C11b Cr<sub>2</sub>Al in I4/mmm, spin-paired calculation
functional: r²SCAN
modulus of rigidity (G): 114 GPa
Young's modulus: 288 GPa

K<sub>6</sub>Mg<sub>5</sub>(CO<sub>3</sub>)<sub>8</sub> in R-3m
functional: r²SCAN+rVV10
modulus of rigidity (G): 25 GPa
Young's modulus: 67 GPa

lithium beryllium silicate in Pmn2<sub>1</sub>
functional: r²SCAN
modulus of rigidity (G): 65.8 GPa
Young's modulus: 167 GPa

copper niobium nitride (CuNb<sub>4</sub>N<sub>5</sub>) in P-6m2, spin-paired calculation
functional: r²SCAN
modulus of rigidity (G): 63.2 GPa
Young's modulus: 176 GPa

ZnCrF6 in R-3
functional: r²SCAN
modulus of rigidity (G): 30 GPa
Young's modulus: 70 GPa

zincblende manganese monotelluride
functional: r²SCAN+rVV10
modulus of rigidity (G): 12 GPa
Young's modulus: 32 GPa
experimental value: MnTe (F-43m): Young's modulus 34 GPa (film, nanoindentation on the)

potassium monouranate in I4/mmm
functional: r²SCAN+rVV10
modulus of rigidity (G): 31 GPa
Young's modulus: 81 GPa

strontium nickel phosphide (SrNi<sub>2</sub>P<sub>2</sub>) in I4/mmm
functional: r²SCAN
modulus of rigidity (G): 43 GPa
Young's modulus: 110 GPa

samarium ruthenium silicide (SmRu<sub>2</sub>Si<sub>2</sub>) in I4/mmm
functional: GGA-PBE
modulus of rigidity (G): 80 GPa
Young's modulus: 203 GPa

CaIn2P2 in P63/mmc
functional: r²SCAN+rVV10
modulus of rigidity (G): 40 GPa
Young's modulus: 99 GPa

PdPtAg2Cd4 in P4/mmm
functional: r²SCAN+rVV10
modulus of rigidity (G): 31 GPa
Young's modulus: 87 GPa

scandium zirconium sulfide (ScZrS<sub>2</sub>) in P6<sub>3</sub>/mmc, spin-paired calculation
functional: r²SCAN
modulus of rigidity (G): 86 GPa
Young's modulus: 211 GPa

Cs<sub>2</sub>MgRu(CN)<sub>6</sub> in Fm-3m
functional: r²SCAN+rVV10
modulus of rigidity (G): 15 GPa
Young's modulus: 41 GPa

beryllium gallium oxide (BeGa<sub>2</sub>O<sub>4</sub>) in Pm
functional: r²SCAN
modulus of rigidity (G): 51 GPa
Young's modulus: 137 GPa

Dy<sub>2</sub>PdPt<sub>3</sub>In<sub>2</sub> intermetallic in P-4m2
functional: GGA-PBE
modulus of rigidity (G): 25 GPa
Young's modulus: 69 GPa

Hg2GeO4 in Fddd
functional: r²SCAN+rVV10
modulus of rigidity (G): 23 GPa
Young's modulus: 62 GPa

zirconium disilicide in Cmcm
functional: GGA-PBE
modulus of rigidity (G): 95 GPa
Young's modulus: 228 GPa
experimental value: Young's modulus 234.8 GPa (orthorhombic)

defect pyrochlore CsTaTeO<sub>6</sub> in Imma
functional: r²SCAN
modulus of rigidity (G): 96 GPa
Young's modulus: 233 GPa

PaON in F-43m
functional: r²SCAN
modulus of rigidity (G): 107 GPa
Young's modulus: 282 GPa

RbBiIn2O6 in R-3
functional: r²SCAN
modulus of rigidity (G): 24 GPa
Young's modulus: 62 GPa

TaV<sub>2</sub>B<sub>4</sub>S in P-6m2
functional: r²SCAN
modulus of rigidity (G): 194 GPa
Young's modulus: 465 GPa

lutetium ruthenium silicide (LuRu<sub>3</sub>Si<sub>2</sub>) in P6/mmm
functional: r²SCAN
modulus of rigidity (G): 91.1 GPa
Young's modulus: 237 GPa

ReAl in P4/nmm
functional: r²SCAN
modulus of rigidity (G): 161 GPa
Young's modulus: 394 GPa

LiLuF4 in I41/a
functional: r²SCAN
modulus of rigidity (G): 35.7 GPa
Young's modulus: 95 GPa

KZnBi2 in I4/mmm
functional: r²SCAN
modulus of rigidity (G): 12 GPa
Young's modulus: 30 GPa

K2Y4Cu4Se9 in C2/m
functional: r²SCAN+rVV10
modulus of rigidity (G): 31 GPa
Young's modulus: 78 GPa

holmium nickel carbide (HoNiC<sub>2</sub>) in Amm2
functional: r²SCAN
modulus of rigidity (G): 108.3 GPa
Young's modulus: 269 GPa

Mg<sub>8</sub>O<sub>7</sub>(OH)<sub>2</sub> in P-1
functional: r²SCAN+rVV10
modulus of rigidity (G): 98 GPa
Young's modulus: 238 GPa

LiCaAs in P-62m
functional: r²SCAN
modulus of rigidity (G): 39.8 GPa
Young's modulus: 94 GPa

thallium silver indium telluride (Tl<sub>2</sub>Ag<sub>3</sub>InTe<sub>4</sub>) in P-3m1
functional: r²SCAN+rVV10
modulus of rigidity (G): 6 GPa
Young's modulus: 17 GPa

hafnium zirconium oxide (Hf<sub>3</sub>ZrO<sub>8</sub>) in P1
functional: r²SCAN
modulus of rigidity (G): 115 GPa
Young's modulus: 294 GPa

GeSi2P4 in I-4
functional: r²SCAN
modulus of rigidity (G): 53.1 GPa
Young's modulus: 126 GPa